[DFT-PBEsol] Sr2CaPt7Si2 in C2/m, Ba_{Sr} center, 1-in-6 replacement: substitutional energy = 0.30 eV
[DFT-PBEsol] USSe in Pnma: cell volume per atom = 20.4 Å³/atom
[DFT-r2SCAN] Ti3InN in Pm-3m, Zr substituting for Ti, 8.33% Zr (remark: doubtful: the cells may differ in a second way, such as a distortion that only some of them made, so their differences needn't come from the stated change): average distance from the impurity site to the 2 nearest atoms = 2.296 Å
[DFT-r2SCAN] NaH3Co2Mo2O10 in C2/m, Ga_{Co} center, 1-in-4 replacement: substitutional energy = -0.91 eV
[DFT-PBEsol] MgZn3Te4 in P3m1, (11-20) face, 8.7 Å thick: calculated minimum direct energy gap = 2.190 eV; vs experiment: bulk MgZn3Te4 (alloy, F-43m): band gap = 2.4 eV (UV-vis-NIR transmittance)
[r²SCAN+rVV10] Ba3V2O8 in R-3m, Pt substituting for V, 1 in 4: cell spin magnetic moment = 1 μB, largest local spin magnetic moment μ_spin = 0.331 μB
[r²SCAN+D3(BJ)-ATM] Ga2TaSbO8 in Cmmm, Sn substituting for Ga, 1 in 8 (remark: doubtful: the moment doesn't fit the electron count, so bands are partly filled on this k-mesh): cell spin magnetic moment = 0.556 μB, largest local spin magnetic moment μ_spin = 0.057 μB
[DFT-r2SCAN] RhCo5Ni in Cm: mean density of states in a window of roughly ±0.4 eV centred on EF = 0.910 states/eV per atom, electron spin polarization in an energy window around EF = -67.26 %, largest local spin magnetic moment μ_spin = 1.981 μB